Computed values

rocksalt lead(II) selenide(110), slab thickness = 11.0 Å by PBE → average nearest-neighbor distance 2.982 angstrom, separation of the film's two opposite outermost atomic planes 8.645 angstrom, separation of the closest pair of atoms 2.935 angstrom
SnSi [P1] by PBEsol → computed band gap Eg 0.00 eV
MgZnO2(11-20) [R3m], slab thickness = 9.8 Å by SevenNet-0 (machine-learned potential) → specific surface energy 1.13 J/m2
ZrTi2N3(010) [Immm], slab thickness = 8.8 Å by rev-vdW-DF2 → near-Fermi-level density of states (DOS, window half-width ≈ 0.2 eV) 0.494 states/eV per atom
GeSi2 [Imm2], neutral germanium-on-silicon antisite (next to 4 Si), supercell size: 30 atoms by SCAN (remark: doubtful: the k-points may have missed a band edge, or a crossing of bands) → computed width of the largest electronic gap close to EF 0.844 eV, computed energy gap between occupied and unoccupied states 0.844 eV
Fe3NiB2(110) [Fmm2], slab thickness = 7.2 Å by PBEsol → net magnetization 1.09 μ_B/atom
ZrSiC2 [P63mc], (10-10) surface, 14.2 Å film by LDA (remark: doubtful: it includes the strain energy of another functional's geometry) → specific surface energy 1.25 J/m2
cobalt disilicide (CoSi2), thin (111)-oriented layer, ca. 12 Å thick by PBEsol → E_vac − EF 5.05 eV
In4As3P [P-43m], Si substituting for P, 1 in 4 by PBE (remark: doubtful) → substitution energy E_sub 1.39 eV
GeSi9 [I-4m2], gallium at the silicon position (site 4 of 5), 11.1% Ga doping by PBEsol → lattice parameter a 3.842 angstrom, unit-cell parameter c 27.91 angstrom, ⟨dNN⟩ (dopant site, 4-fold coordination) 2.434 angstrom, relative change in volume per atom 1.496 %
laurionite-type HPbOBr by PBEsol → computed width of the largest electronic gap close to EF 3.005 eV, computed energy gap between occupied and unoccupied states 3.005 eV
2H-gallium(III) antimonide(10-10), slab thickness = 3.7 Å by LDA (remark: doubtful: it includes the strain energy of another functional's geometry) → specific surface energy 0.49 J/m2
PtPdNi2Ge4 [Pm] by PBEsol → volume 14.6 Å³/atom
MnFe5(100) [P2/m], slab thickness = 7.2 Å by PBEsol (remark: doubtful) → average nearest-neighbor distance 2.305 angstrom, separation of the film's two opposite outermost atomic planes 6.132 angstrom, separation of the closest pair of atoms 2.179 angstrom
Sc2Sb2Se3Te3, ultrathin sheet by PBE (remark: doubtful) → ionization energy 5.32 eV
Ti2NbAl5 [Pmm2] by BLYP → near-Fermi-level density of states (DOS, window half-width ≈ 0.4 eV) 0.537 states/eV per atom
KBiS2 [P4/mmm], (110) surface, 11.8 Å film by PBEsol (remark: doubtful: the reference from which the result counts may be unsound) → specific surface energy 0.02 J/m2
Lu2Pd2In(100) [P4/mbm], slab thickness = 7.5 Å by PBEsol (remark: doubtful) → near-Fermi-level density of states (DOS, window half-width ≈ 0.2 eV) 0.613 states/eV per atom
HfTiN2 [P-6m2] by PET-MAD-S 1.6 (machine-learned potential) (remark: without LO-TO splitting) → highest Γ-point phonon frequency 682 1/cm
anatase hafnium dioxide by HSE06@PBE → computed smallest direct gap 6.510 eV [experiment: HfO2 (monoclinic, P21/c): smallest direct gap = 5.61 eV (powder, 300 K, diffuse reflectance)]
AuCuSn2(11-20) [P-6m2], slab thickness = 10.8 Å by PBE → specific surface energy 0.67 J/m2
In3GaSb4 [P-43m] by LDA → volume 31.7 Å³/atom
Au4Ag(001) [Immm], slab thickness = 7.4 Å by PET-OMAD-S (machine-learned potential) → specific surface energy 1.19 J/m2
ScInN2(11-20) [R-3m], slab thickness = 14.8 Å by PBE → ionization energy 4.21 eV